Calculated properties

Q: What does DFT-PBEsol give for tetragonal Li₂CaGeO₄ (space group I4̄2m, No. 121)?
A: The calculated electronic band gap is 4.21 eV.

Task: estimate the DFT-PBEsol result for orthorhombic Mg₂SnO₄ (space group Pbam, No. 55).
Answer: calculated electronic band gap 2.66 eV

Q: What does HSEsol give for a two-dimensional crystal of CrTaTe₄?
A: The calculated electronic band gap is 0.00 eV.

Q: What does r²SCAN+D3(BJ) give for monoclinic MoTe₂ (space group P2₁/m, No. 11) (-0.5% uniaxial strain along [010])?
A: The calculated electronic band gap is 0.00 eV.
Experimentally, MoTe2 (1T', P21/m) has an optical gap of 0.06 eV (monolayer, mechanically exfoliated, approximate, FTIR absorption).

Task: estimate the DFT-PBEsol result for monoclinic HfO₂ (space group P2₁/c, No. 14).
Answer: calculated electronic band gap 4.04 eV
As measured, it has a band gap of 5.7 eV (monoclinic).

Task: estimate the DFT-PBE result for monoclinic ordered Sn₀.₁₂₅Si₀.₈₇₅ (space group Pm, No. 6) (-0.75% biaxial strain in the (100) plane).
Answer: calculated electronic band gap 0.00 eV

Q: What does rVV10 give for Mn2SbPSe6 (space group R3) (-2.4% biaxial strain in the (0001) plane)?
A: The calculated electronic band gap is 0.00 eV.

Task: estimate the HSE06@PBE result for α-quartz SiO₂ (space group P3₁21, No. 152) (-1.2% biaxial strain in the (0001) plane).
Answer: calculated electronic band gap 7.74 eV
Experiment gives unstrained SiO2 (hexagonal, P3121) a band gap of 8.9 eV (direct).

Task: estimate the DFT (r2SCAN) result for rhombohedral ZrVC₂ (space group R3̄m, No. 166) (-1.2% uniaxial strain along [11-20]).
Answer: calculated electronic band gap 0.00 eV

Q: What does DFT-PBEsol give for ilmenite-type ZnGeO₃ (space group R3̄, No. 148) (at 4.5 GPa)?
A: The calculated electronic band gap is 2.57 eV.

Task: estimate the optB88-vdW result for RhNi2Al6 (space group C2/m) (at 15 GPa).
Answer: calculated electronic band gap 0.00 eV

Task: estimate the r²SCAN+rVV10 result for monoclinic Pb₄SOSeTe (space group Pm, No. 6).
Answer: calculated electronic band gap 1.15 eV

Q: What does HSE06@PBE give for orthorhombic LiCaN (space group Pnma, No. 62) (-1% biaxial strain in the (001) plane)?
A: The calculated electronic band gap is 2.57 eV.

Q: What does DFT-PBEsol give for tetragonal Mg₂SO (space group P4/mmm, No. 123) (-0.5% biaxial strain in the (001) plane)?
A: The calculated electronic band gap is 3.15 eV.

Q: What does rev-vdW-DF2 give for GaBN2 (space group P3m1)?
A: The calculated electronic band gap is 0.86 eV.

Q: What does DFT-PBE give for tetragonal SrCu₂O₂ (space group I4₁/amd, No. 141) (-1.6% biaxial strain in the (001) plane)?
A: The calculated electronic band gap is 1.76 eV.
As measured, unstrained SrCu2O2 (I41/amd) has a band gap of 3.3 eV.

Task: estimate the HSE06@PBE result for tetragonal SrZrO3 (space group I4/mcm) (-0.8% uniaxial strain along [001]).
Answer: calculated electronic band gap 5.51 eV

Q: What does LAK give for matlockite (PbFCl) (space group P4/nmm, No. 129)?
A: The calculated electronic band gap is 4.03 eV.
Experimentally, PbFCl (P4/nmm) has a band gap of 5.2 eV (single crystal, reflection spectroscopy).

Task: estimate the DFT-PBEsol result for tetragonal W₃MoGe₃Si₅ (space group P4mm, No. 99) (-1.2% biaxial strain in the (001) plane).
Answer: calculated electronic band gap 0.00 eV

Task: estimate the DFT-PBEsol result for AgY2Ge2 (space group P4/mbm) (-1% biaxial strain in the (100) plane).
Answer: calculated electronic band gap 0.00 eV

Q: What does HSE06@PBE give for trigonal MgCdZnSe₃ (space group P3m1, No. 156)?
A: The calculated electronic band gap is 1.79 eV.

Q: What does revPBE give for cubic Al₃S₄ (space group Fd3̄m, No. 227)?
A: The calculated electronic band gap is 0.00 eV.

Task: estimate the PBE+D3(BJ) result for orthorhombic Bi₂Se₂ICl (space group Pmn2₁, No. 31) (on the lattice of Bi2S2ICl).
Answer: calculated electronic band gap 1.40 eV

Task: estimate the HSE03 result for orthorhombic ScPb₂NbO₆ (space group Pmm2, No. 25) (-1.6% uniaxial strain along [010]).
Answer: calculated electronic band gap 3.19 eV
In experiments on unstrained ScPb2NbO6 (alloy, Pm-3m), the band gap is 3.2 eV (optical absorption edge).